With DFT-r2SCAN, we obtain for the point defect Pd_Cu in CuO in P4_2/mmc (5% Pd doping) an a-axis lattice constant of 2.903 Å, a lattice parameter c of 5.133 Å, an average distance from the dopant site to its 4 nearest neighbors of 2.029 Å and a relative change in volume per atom of 0.810 %. With DFT-PBEsol, we obtain for the point defect Pb_In in In2V2O7 in C2/m (25% Pb doping) an a-axis lattice constant of 6.448 Å, a lattice constant b of 9.287 Å, a lattice parameter c of 5.163 Å, an average distance from the dopant site to its 6 nearest neighbors of 2.402 Å and a relative change in volume per atom of 4.008 %. Calculations on the point defect Ba_K in KLa2TaO6 in R3 (1 in every 4 substituted) with DFT-HSE06 yield an a-axis lattice constant of 6.101 Å, a lattice parameter c of 14.40 Å, an average distance from the dopant site to its 3 nearest neighbors of 2.630 Å and a relative change in volume per atom of 0.258 %. With DFT-HSE06, we obtain for BaV2O6 in C222 an a-axis lattice constant of 8.469 Å, a lattice constant b of 12.75 Å and a lattice parameter c of 7.955 Å. Measurements on it find a = 8.48, b = 12.61, c = 7.92 Å (synchrotron powder X-ray diffraction, on the paper's own axes).